{"compound": "CoInS₃U", "space_group": "Cmcm, #63", "method": "r2SCAN", "theoretical band gap [eV]": 0.0}
{"compound": "InN", "system": "at 300 K", "method": "r2SCAN", "lattice thermal conductivity (a) [W/(m K)]": 110, "lattice thermal conductivity (b) [W/(m K)]": 110, "lattice thermal conductivity (c) [W/(m K)]": 130, "measured": "thermal conductivity 120 W/(m K) (295 K), thermal conductivity 1 W/(cm K) (wurtzite, 300 K)"}
{"compound": "GaSr₂", "space_group": "I4/mmm, #139", "method": "r2SCAN+rVV10", "resistivity times mean free path along worst axis [×10⁻¹⁶ Ω m²]": 44.5}
{"compound": "AgCa₂IrN", "space_group": "P4/mmm, #123", "method": "r2SCAN", "daylight through a 10 nm film [%]": 36}
{"compound": "Au₂Mg₂Sn", "space_group": "P4/mbm, #127", "method": "r2SCAN", "field gradient Vzz (Au) [×10²¹ V/m²]": -8.99, "field gradient's asymmetry (Au)": 0.86}
{"compound": "IrMoV₂", "space_group": "P4/mmm, #123", "method": "r2SCAN+SOC", "magnetic anisotropy constant [MJ/m³]": -0.097, "magnetic anisotropy energy [meV per magnetic atom]": -0.011}
{"compound": "Ag₂BeSe₄Sn", "space_group": "I-4, #82", "system": "tin on the silver site, site 2a at 0 0 0", "method": "HSE06", "transition level above valence band (+2/+1) [eV]": 0.04, "transition level below conduction band (+2/+1) [eV]": 1.39, "transition level above valence band (+1/0) [eV]": 1.42, "transition level below conduction band (+1/0) [eV]": 0.02}
{"compound": "BaZrF6", "space_group": "P21/c", "system": "holes", "method": "HSE06+SOC", "remark": "The holes are so heavy that they may hop rather than move in bands, which the calculation assumes", "Seebeck coefficient at 600 K (doping 1e+18 per cm³) [μV/K]": 835, "Seebeck coefficient at 600 K (doping 1e+19 per cm³) [μV/K]": 637, "Seebeck coefficient at 600 K (doping 1e+20 per cm³) [μV/K]": 438, "Seebeck coefficient at 600 K (doping 1e+21 per cm³) [μV/K]": 242}
{"compound": "C₂FeNb₄", "space_group": "Cmcm, #63", "method": "r2SCAN+SOC", "magnetic anisotropy constant [MJ/m³]": 0.33, "magnetic anisotropy field [T]": 4.0}
{"compound": "CInTi₂ MAX phase", "system": "p-type transport", "method": "HSE06+SOC", "Seebeck coefficient at 300 K (doping 1e+18 per cm³) [μV/K]": 8, "Seebeck coefficient at 300 K (doping 1e+19 per cm³) [μV/K]": 8, "Seebeck coefficient at 300 K (doping 1e+20 per cm³) [μV/K]": 8, "Seebeck coefficient at 300 K (doping 1e+21 per cm³) [μV/K]": 7}
{"compound": "HgI₆PaSn", "space_group": "P-31c, #163", "method": "r2SCAN+rVV10", "field gradient Vzz (Hg) [×10²¹ V/m²]": -0.56, "field gradient's asymmetry (Hg)": 0.00, "quadrupole coupling size (Hg) [MHz]": 5.25, "highest NQR line (Hg) [MHz]": 2.63}
{"compound": "skutterudite cobalt triantimonide (110) on a cubic lead selenide (110) substrate", "method": "r2SCAN+rVV10", "work of separation [J/m²]": 0.60}
{"compound": "Cu₃LaO₄", "space_group": "Pm-3n, #223", "method": "r2SCAN", "Curie Weiss temperature [K]": 24}
{"compound": "Pd₃Se₈Ta₂", "space_group": "Pbam, #55", "system": "molybdenum on the tantalum site, in the growth that favours it most", "method": "r2SCAN with HSE06 band edges", "remark": "further charges may be stable", "formation energy with Fermi level at valence band top (charge -1) [eV]": 2.01}
{"compound": "CrO₉Sr₃Ti₂", "space_group": "C2/m, #12", "method": "r2SCAN+SOC", "orbital moments (spins along b, Cr) [μB]": -0.041, "orbital moments (spins along [102], Cr) [μB]": -0.041}
{"compound": "Fe₂GeNi₈", "space_group": "C2/m, #12", "method": "r2SCAN+SOC", "orbital moments (spins along b, Fe) [μB]": 0.053, "orbital moments (spins along [−0.43 0 1], Fe) [μB]": 0.054}